Simulation summary

MACE-MPA-0 (machine-learned potential) run on Ca6IrAg5 (Cmmm) finished: volume = 24.5 Å³/atom
PET-MAD-S 1.6 (machine-learned potential) run on BaIrIn2 (R3m) finished: volume = 28.4 Å³/atom; vs lab value: BaIrIn2 (Cmcm): volume = 25.71 Å³/atom (diffraction)